How well do first-principles methods describe LaPb3 (Pm-3m)?

Formation energy: expt.: -206 kJ/mol, or -0.533 eV/atom (formation enthalpy, AuCu3 type, 298 K, calorimetry) | calculated: r2SCAN -0.573 eV/atom; LDA -0.528 eV/atom; MACE-MPA-0 (machine-learned potential) -0.453 eV/atom; PBEsol -0.493 eV/atom; SCAN -0.647 eV/atom; optB88-vdW -0.416 eV/atom; WC -0.476 eV/atom; PBE -0.464 eV/atom; PET-OMAD-S (machine-learned potential) -0.372 eV/atom; PET-OMat-S (machine-learned potential) -0.443 eV/atom
Band gap: expt.: 0 eV (Cu3Au type, a metal, no gap) | calculated: PBE 0.00 eV; r2SCAN 0.00 eV; PBE+D3(BJ) 0.00 eV; LDA 0.00 eV; r2SCAN+D3(BJ) 0.00 eV; SCAN 0.00 eV; AM05 0.00 eV; rSCAN 0.00 eV; WC 0.00 eV; LDA+SOC 0.00 eV; PBEsol 0.00 eV; optB88-vdW 0.00 eV; LDA (VWN) 0.00 eV; WC+SOC 0.00 eV
Thermal expansion at 300 K: expt.: 17.7 10⁻⁶/K (298 K, thermal expansion measured between 77 and 900 K) | calculated: PBEsol 17.48 10⁻⁶/K; PET-OMAD-S (machine-learned potential) 25.41 10⁻⁶/K
Lattice constant a: expt.: 4.905 Å; 4.941 Å (diffraction); 4.89 Å (L1_2); 4.903 Å | calculated: PBEsol 4.88 Å
Volume: expt.: 30.16 Å³/atom (diffraction); 29.52 Å³/atom (diffraction) | calculated: SCAN 29.74 Å³/atom; PET-OMat-S (machine-learned potential) 30.92 Å³/atom; PBE+D3(BJ) 29.71 Å³/atom; optB88-vdW 31.94 Å³/atom; CHGNet 0.3.0 (machine-learned potential) 30.9 Å³/atom; r2SCAN 30.19 Å³/atom; LDA 28.1 Å³/atom; r2SCAN+D3(BJ) 29.54 Å³/atom; rev-vdW-DF2 31.39 Å³/atom; PET-OMAD-S (machine-learned potential) 29.5 Å³/atom; PBE+SOC 30.86 Å³/atom; WC 29.56 Å³/atom; PBE 30.81 Å³/atom; PBEsol 29.05 Å³/atom